DFT-PBEsol gives intermetallic ScAl<sub>2</sub>Ga<sub>6</sub> (space group No. 191) a calculated band gap E<sub>g</sub> of 0.00 eV.

DFT-PBEsol gives Hg<sub>2</sub>ZnS<sub>3</sub> (mercury zinc sulfide) (space group No. 164) a formation energy per atom of -0.23 eV/atom.

GFN1-xTB (tight binding) predicts that rock-salt InP (space group Fm-3m) (-1.5% biaxial strain in the (001) plane, other dimensions held) has a ΔE vs. the undeformed cell of 8.078 meV per atom and a half-trace of the in-plane stress tensor (compression negative) of -4.647 GPa.

DFT-PBEsol predicts that CdPtSi (cadmium platinum silicide) (space group No. 62) has a calculated band gap E<sub>g</sub> of 0.00 eV.

r2SCAN+D3(BJ) predicts that Sn<sub>2</sub>PSe<sub>2</sub> (space group No. 166) (+0.8% [11-20] uniaxial strain) has a strain averaged over the two transverse directions of -0.239 %.

DFT-PBEsol predicts that NaSbTe<sub>2</sub> (space group No. 1) (ordering with P1 symmetry, 58% of pairs unlike) has a directionally averaged hole effective mass (harmonic mean) of 0.686 m_e and a relative energy E<sub>rel</sub> (reference: C2/c ordering) of 4.829 meV per atom.

DFT-r2SCAN predicts that Zn<sub>2</sub>MoO<sub>4</sub> (zinc molybdenum oxide) (space group No. 15) has a cell length a of 7.861 Å, a length of lattice vector b of 10.92 Å, a lattice parameter c of 4.789 Å, a density ρ of 5.192 g/cm³, an average distance from each atom to its closest neighbor of 1.863 Å and an interaxial angle β in the conventional cell of 115.3 deg.

DFT-PBEsol gives MoCo<sub>3</sub>Si<sub>4</sub> (molybdenum cobalt silicide) (space group No. 146) an atomic volume of 11.7 Å3/atom.

rVV10 predicts that Ti<sub>2</sub>PtSe<sub>6</sub> (titanium platinum selenide) (space group No. 12) (at 1.5 GPa) has a DOS within ~0.2 eV of E<sub>F</sub> of 0.221 states/eV per atom.

DFT-PBEsol predicts that Sn<sub>3</sub>Pb<sub>3</sub>C<sub>4</sub>Ge<sub>2</sub> (space group No. 25) (-1% [100] uniaxial strain) has a calculated band gap E<sub>g</sub> of 0.00 eV.

RPA@r2SCAN predicts that intermetallic Cu<sub>3</sub>Sn (space group No. 139) has a formation energy per atom of -0.02 eV/atom. Experiment gives Cu3Sn (ε) a formation enthalpy of -31 kJ/mol (298 K).

DFT-PBEsol predicts that In<sub>4</sub>GaAlSb<sub>6</sub> (indium gallium aluminum antimonide) (space group No. 8) has a formation energy per atom of -0.08 eV/atom.

DFT-r2SCAN predicts that HfSi<sub>4</sub>C<sub>4</sub>Sn (space group No. 8) (-3% (001) biaxial strain) has an atomic volume of 13.3 Å3/atom.

r2SCAN+rVV10 gives Mo8Cr (space group I4/mmm) (+1% biaxial strain in the (001) plane) an atomic volume of 15.3 Å3/atom.

DFT-r2SCAN gives Sn<sub>4</sub>SeS<sub>3</sub> (space group No. 6) (-1.2% (010) biaxial strain) a calculated band gap E<sub>g</sub> of 0.61 eV. Experimentally, SnS0.75Se0.25 (alloy, orthorhombic, Pnma) has a smallest direct gap of 1.2 eV (film, UV-Vis transmission).

DFT-HSE06 predicts that Sn<sub>4</sub>FeAl<sub>2</sub>O (tin iron aluminum oxide) (space group No. 164) has a magnetization M of 0.30 Bohr magnetons per atom.

DFT (LDA) predicts that BeO (space group P42/mnm) (-1% biaxial strain in the (001) plane) has a calculated lowest direct bandgap of 7.333 eV. As measured, unstrained BeO (P63mc) has a band gap of 10.6 eV.

r2SCAN+D3(BJ) gives C12H32N2Se9 (space group C2) a bulk modulus K of 8 GPa.

PET-MAD-S 1.6 (machine-learned potential) gives intermetallic Zr<sub>8</sub>W (space group No. 139) (-0.5% (001) biaxial strain) a ΔE vs. the undeformed cell of 0.226 meV per atom and a half-trace of the in-plane stress tensor (compression negative) of -0.308 GPa.

DFT-HSE06 predicts that intermetallic Ti<sub>4</sub>IrAu (space group No. 123) (remark: doubtful: the average over energy may be far from the value at the Fermi level itself, and can even change the other way) has a DOS within ~0.2 eV of E<sub>F</sub> of 0.318 states/eV per atom.

DFT-r2SCAN gives Pd2B (space group Pnnm) (at 4 GPa) an atomic volume of 12.5 Å3/atom. As measured, Pd2B (Pnnm) at ambient pressure has a volume of 12.47 Å³/atom (diffraction).

DFT (LDA) gives C<sub>14</sub>H<sub>12</sub>O<sub>8</sub>S<sub>4</sub> (space group No. 2) (at 3 GPa) (remark: doubtful) a m<sub>e</sub>* of 3.70 m_e.

DFT-r2SCAN predicts that NiSiS (space group No. 29) has a m<sub>e</sub>* of 0.99 m_e.

MS-PBEl gives Pr2Zr2O5S2 (space group I4/mmm) (+3% biaxial strain in the (001) plane) a calculated band gap E<sub>g</sub> of 0.70 eV.